First-principles data

## Al3CuP2Se2 [P-4m2], +2% biaxial strain in the (001) plane, other dimensions held
hybrid DFT (HSE06) results
theoretical smallest direct gap: 1.966 eV

## hexagonal indium nitride, +1.5% shear strain between [1-100] and [0001]
HSE12s results
theoretical smallest direct gap: 0.797 eV
experiment: unstrained InN (wurtzite, P63mc): band gap = 0.7 eV (298 K, approximate)

## STeZn2 [R3m], +2% biaxial strain in the (10-10) plane
hybrid DFT (HSE06) results
theoretical smallest direct gap: 1.056 eV

## AlInN2 [R3m], +1.6% biaxial strain in the (10-10) plane
GW (G₀W₀@HSE06) results
theoretical smallest direct gap: 2.042 eV
experiment: Al0.5In0.5N (alloy, wurtzite, P63mc): optical gap = 2.56 eV (film, sputtered on sapphire, degenerate n-type 10^20-10^21 cm-3, Burstein-Moss shifted)

## AsIn6NP4 [R3], -2% biaxial strain in the (0001) plane
DFT (r2SCAN) results
remark: doubtful: the gap is so narrow that the bands may be crossed or inverted
theoretical smallest direct gap: 0.087 eV

## SSe3Zn4 [Cm], -1.5% biaxial strain in the (001) plane
B1WC results
theoretical smallest direct gap: 2.396 eV

## BiRhI6 [C2], -0.75% uniaxial strain along [100]
r2SCANh results
theoretical smallest direct gap: 2.045 eV

## Ag2HfHgSTe3 [Cm]
r2SCANh results
theoretical smallest direct gap: 1.384 eV

## KYS2 [P-3m1], on the lattice of KBiS2
hybrid DFT (HSE06) results
theoretical smallest direct gap: 4.186 eV

## potassium hexabromohafnate [C2/m]
hybrid DFT (HSE06) results
theoretical smallest direct gap: 4.429 eV

## TiNH [F-43m]
hybrid DFT (HSE06) results
theoretical smallest direct gap: 1.413 eV

## Ca4Se5Sr2Te [C2], +3.38% shear strain between [100] and [010]
mBEEF results
theoretical smallest direct gap: 3.206 eV

## Br2GeI [C2/m], at 2 GPa
RS-DDH results
theoretical smallest direct gap: 3.935 eV

## Li2ScYSe4 [P2/m]
DD-PBE0 results
theoretical smallest direct gap: 2.305 eV

## brownmillerite In2O5Sr2 [Ima2], -1.2% biaxial strain in the (100) plane
DD-PBE0 results
theoretical smallest direct gap: 3.063 eV

## Ca3Ga3Ge2O14Sb [P321], on the lattice of Sr3Ga3Ge2SbO14
rVV10 results
theoretical smallest direct gap: 2.966 eV

## Al5P2As2Sb [I-4m2], on the lattice of Ga5P2As2Sb
hybrid DFT (HSE06) results
theoretical smallest direct gap: 1.611 eV

## AgScTe2 [P-3m1]
GW (G₀W₀@r2SCAN) results
theoretical smallest direct gap: 1.825 eV

## As2In5NP2 [R3m], -1.6% biaxial strain in the (0001) plane
r2SCAN50 results
theoretical smallest direct gap: 1.359 eV
energy relative to the unstrained cell: 6.417 meV/atom
mean in-plane stress, positive in tension: -2.803 GPa

## CaClHS [P6_3mc], on the lattice of SrHSCl
DFT (LDA) results
theoretical smallest direct gap: 3.673 eV

## cotunnite-type barium hydride
TASK results
theoretical smallest direct gap: 5.045 eV

## GeO4Si [Cmmm], -0.8% biaxial strain in the (010) plane
DFT (PBEsol) results
theoretical smallest direct gap: 3.253 eV

## Al3GaN4 [Amm2], +2% uniaxial strain along [100]
evGW0@PBEsol results
theoretical smallest direct gap: 4.591 eV
experiment: Al0.75Ga0.25N (alloy, wurtzite, P63mc): band gap = 5.25 eV (film, 300 K, deep-UV photoluminescence)

## CaCuFTe [P4/nmm]
GW (G₀W₀@HSE06) results
theoretical smallest direct gap: 2.868 eV